Computed values

| Crystal | Symmetry | Case | experimental value | Functional | Remark | Result |
|---|---|---|---|---|---|---|
| trigonal hafnium oxide (HfO₂) | P3̄m1 | freestanding sheet, N = 3 layers | - | DFT (LDA) | - | cleavage energy 0.10 J/m² |
| fcc copper | - | (111) face, film thickness 16.4 Å | Cu (Fm-3m): mean surface energy 1.65 J/m² (solid-vapour) | MACE-MPA-0 (machine-learned potential) | - | surface energy 1.23 J/m² |
| trigonal Ir₃Co₈Ni₃ | P3m1 | - | - | PET-OMat-S (machine-learned potential) | - | shear modulus (Hill average) 103.5 GPa; Young's modulus (Hill average) 265.2 GPa; elastic constant C11 369.7 GPa; elastic constant C12 143.2 GPa; elastic constant C13 109.0 GPa; elastic constant C33 356.1 GPa |
| wurtzite copper(I) chloride | - | (112̄0) face, film thickness 3.8 Å | - | DFT-PBE | - | mean distance to the nearest neighbour 2.225 Å; distance between the film's outermost nuclei 2.143 Å; shortest distance between two atoms 2.225 Å |
| orthorhombic platinum digermanide (PtGe₂) | Pnnm | neutral native platinum interstitial, 24-site supercell | - | DFT-PBE | - | density of states within about 0.4 eV of the Fermi level 0.324 states/eV per atom |
| hexagonal HfMoN₂ | P6̄m2 | - | - | DFT-PBEsol | - | density of states within about 0.2 eV of the Fermi level 0.432 states/eV per atom; mean Fermi velocity 4.751 10⁵ m/s |
| tetragonal CdZn₂S₂Se | I4̄m2 | - | - | MS2 | doubtful: it includes the strain energy of another functional's geometry | formation energy -0.68 eV per atom |
| rhombohedral ordered In₀.₅Ga₀.₅Se | R3m | freestanding sheet, N = 4 layers | - | PBE+D3(BJ) | - | cleavage energy 0.33 J/m² |
| MoSSe | - | bismuth substituting for molybdenum (next to 4 S and 2 Se) in a sheet, Bi doping level: 25% | - | rev-vdW-DF2 | - | computed widest gap near the Fermi level 0.247 eV; computed gap between filled and empty levels 0.000 eV |
| HfTaNbC3 | Imm2 | - | - | r²SCAN+SOC | doubtful: it includes the strain energy of another functional's geometry | formation energy -0.88 eV per atom |
| Rh3IrO8 | C2/m | - | - | RPBE | - | density of states within about 0.4 eV of the Fermi level 0.552 states/eV per atom |
| rhombohedral indium monoselenide (InSe) | R3m | - | formation enthalpy -118 kJ/mol, or -0.611 eV per atom (at 298 K) | DFT (LDA) | - | formation energy -0.50 eV per atom |
| diamond cubic Si | Fd-3m | (111) surface, 6.3 Å film, hydrogen-capped | - | DFT-HSE06 | - | electron affinity 3.25 eV |
| tetragonal ordered HgTe₀.₅Se₀.₅ | P4̄m2 | - | - | DFT-HSE06 | doubtful: it includes the strain energy of another functional's geometry | energy of mixing from HgTe and HgSe in the F-43m structure 9.933 meV/atom |
| cubic barium fluoride | - | (111) face, film thickness 10.8 Å | bulk BaF2 (Fm-3m): band gap 10.5 eV | DFT-PBEsol | - | computed band gap 6.12 eV |
| tetragonal CaMnSi | P4/nmm | (100) face, film thickness 9.7 Å | - | DFT-PBEsol | - | work function 3.40 eV |
| Pt3Pd2Ni3Si4 | Pm | - | - | DFT-PBE | - | lattice constant a 6.291 Å; lattice constant b 3.595 Å; lattice constant c 7.180 Å |
| trigonal Cd₆S₃TeSe₂ | P31m | (101̄0) face, film thickness 13.0 Å | - | Stillinger-Weber (force field) | - | surface energy 0.80 J/m² |
| tetragonal BaO2 | I4/mmm | (001) surface, 13.7 Å film | - | MACE-MPA-0 (machine-learned potential) | - | surface energy 0.40 J/m² |
| orthorhombic Ti₂AlSi₃ | Amm2 | - | - | DFT-PBEsol | - | lattice constant a 3.590 Å; lattice constant b 3.596 Å; lattice constant c 13.35 Å; density 3.987 g/cm³; mean distance to the nearest neighbour 2.525 Å; shortest distance between two atoms 2.454 Å |
| tetragonal ordered SrHf₀.₅Ti₀.₅O₃ | I4/m | - | - | DFT-PBE | - | lattice constant a 5.671 Å; lattice constant c 8.131 Å |
| 3C-SiC | F-43m | - | longitudinal speed of sound 11.2 km/s (cubic), Debye temperature 1200 K (3C, 300 K); SiC (phase not stated): transverse speed of sound 7485 m/s (ceramic) | DFT-PBEsol | - | longitudinal speed of sound in a polycrystal 12.11 km/s; transverse speed of sound in a polycrystal 7.609 km/s; elastic Debye temperature 1143 K |
| Al3As2Sb | Imm2 | - | - | HSE06@PBE | doubtful: the step to a band edge, which was taken from another method's bands, may not hold here | computed band gap 1.78 eV |
| cubic LiTi₂S₄ | Fd3̄m | - | - | DFT-PBEsol | - | computed band gap 0.00 eV |
| RuCuAl4 | R-3m | neutral Ru vacancy, 24-atom cell, from the pure elements | - | DFT-PBE | doubtful: it includes the strain energy of another functional's geometry | formation energy 1.48 eV |
| wurtzite aluminum nitride | P6₃mc | - | band gap 6.2 eV (adamantine, 300 K) | DFT (LDA) | - | computed widest gap near the Fermi level 4.205 eV; computed gap between filled and empty levels 4.205 eV |
| L12 ScAl3 | Pm-3m | - | a = 4.104 Å (cubic), density 3.032 g/cm³ (X-ray density) | DFT-PBEsol | - | lattice constant a 4.072 Å; density 3.097 g/cm³; mean distance to the nearest neighbour 2.879 Å; shortest distance between two atoms 2.879 Å |
| RuO2 | P42/mnm | (100) surface, 11.2 Å film | - | SevenNet-0 (machine-learned potential) | - | surface energy 1.40 J/m² |
| tetragonal TaNbN | P4/nmm | - | - | DFT (LDA) | doubtful: it includes the strain energy of another functional's geometry | formation energy -1.12 eV per atom |
| hexagonal Co₂AsI | P6̄m2 | (112̄0) face, film thickness 10.8 Å | - | DFT-PBEsol | - | density of states within about 0.2 eV of the Fermi level 1.035 states/eV per atom |
| monoclinic ordered Al₀.₇₅In₁.₂₅NP | Cm | - | - | DFT-r2SCAN | - | density of states within about 0.4 eV of the Fermi level 0.068 states/eV per atom |
| TaWGe₂Si₂ | - | (100) surface slab, film thickness ~8 Å, plane indexed on the ordered lattice, C replacing the outermost Ge atoms | - | r²SCAN+SOC | - | work function 4.57 eV |